- RhCo (space group Pm-3m): PET-OMat-S (machine-learned potential) ΔE relative to P3̄m1 97.94 meV/atom
- AlB5N6 (space group Cm), +2.4% biaxial strain in the (001) plane: HSE06@PBE theoretical smallest direct gap 7.075 eV
- RuIr3O8 (space group R-3): MACE-MPA-0 (machine-learned potential) Voigt–Reuss–Hill shear modulus 118.5 GPa, Young's modulus (Voigt–Reuss–Hill average) 309.3 GPa, elastic constant C11 424.0 GPa, elastic constant C12 184.2 GPa, elastic constant C13 184.9 GPa, elastic constant C33 424.2 GPa
- ordered Sc₀.₇₅In₀.₂₅N (space group P4̄3m, #215), -1% biaxial strain in the (111) plane: PBE lattice parameter along the a axis 4.911 Å, D_calc 4.287 g cm⁻³, mean nearest-neighbor separation 2.113 Å, min. N–1NN distance 2.102 Å, maximum first-shell N–neighbour separation r_max 2.195 Å, out-of-plane strain ε_⊥ for the (111) orientation 0.808 %
- ordered Ga₀.₂₅Al₀.₇₅N (space group P3m1, #156): r2SCAN atomic volume 10.7 Å^3/atom
- W₅Mo (space group Cmmm, #65), -2% uniaxial strain along [100]: EAM (force field) E_strained − E_unstrained 8.050 meV/atom, uniaxial stress (tension positive) -8.079 GPa
- ordered W₀.₅Mo₀.₅B₂ (space group P3̄m1, #164), +2.4% biaxial strain in the (0001) plane: MACE-MPA-0 (machine-learned potential) atomic volume 9.6 Å^3/atom
- MnFeTe₂ (space group P3̄m1, #164): LDA (remark: doubtful) N(E) within ~0.2 eV of E_F 0.633 states/eV per atom, near-E_F spin polarization 3.00 %
- A15 Mo₃Ge, on the lattice of Mo3Si: PBE N(E) within ~0.2 eV of E_F 0.520 states/eV per atom
- B2 MgAg: PBE bulk modulus 65 GPa; vs observed: bulk modulus = 68.6 GPa (beta', single crystal, 77 K, from single-crystal elastic constants)
- ordered Zr₀.₅Hf₀.₅O₂ (space group P2₁, #4): r2SCAN D_calc 7.964 g cm⁻³, mean nearest-neighbor separation 2.078 Å, lattice parameter along the a axis 5.123 Å, b 5.194 Å, lattice parameter c 5.300 Å, ∠(a, c) of the conventional cell 99.41 degrees
- CdS (space group P6₃mc, #186), on the lattice of CdSe: LDA CBM effective mass 0.08 m_e; vs observed: unstrained CdS (P63mc): electron mass = 0.21 m_e (average weighted mass)
- Hg3Sb2 (space group Pn-3m): PET-OMat-S (machine-learned potential) atomic volume 32.6 Å^3/atom
- CuGaI₄ (space group I4̄, #82), +2.25% biaxial strain in the (001) plane: PET-OMAD-S (machine-learned potential) E_strained − E_unstrained 0.676 meV/atom, mean in-plane stress σ_∥ (positive = tensile) 0.128 GPa
- Y₂SSe₂ (space group P6̄m2, #187): PBE CBM effective mass 0.83 m_e
- FeSe (space group Cmme, #67): LDA N(E) within ~0.4 eV of E_F 0.687 states/eV per atom, highest spin magnetic moment among all atomic sites 1.265 Bohr magnetons
- TiBiO3 (space group Pm-3m): r2SCAN (remark: without LO-TO splitting) top zone-centre optical mode 527 cm-1
- Nb₂TiVO₈ (space group Pmmm, #47): AM05 N(E) within ~0.4 eV of E_F 0.511 states/eV per atom, near-E_F spin polarization 43.50 %, highest spin magnetic moment among all atomic sites 1.089 Bohr magnetons
- eitelite Na₂MgC₂O₆: r2SCAN atomic volume 10.4 Å^3/atom; vs observed: volume = 10.52 Å³/atom (diffraction)
- InAuS₃ (space group C2/c, #15): PBE (remark: without LO-TO splitting) top zone-centre optical mode 322 cm-1
- NbSeTe, 2D form: PBEsol N(E) within ~0.2 eV of E_F 0.960 states/eV per atom
- Hf2ZrTiO8 (space group Cm), +3% uniaxial strain along [001]: PBEsol atomic volume 13.4 Å^3/atom
- Zr₃P₂S₃ (space group P6̄2m, #189), -1% uniaxial strain along [0001]: PBEsol mean transverse strain ε_trans 0.124 %
- SiTi (space group I4̄m2, #119): PBEsol N(E) within ~0.2 eV of E_F 0.404 states/eV per atom, average band velocity magnitude at E_F 3.967 10⁵ m/s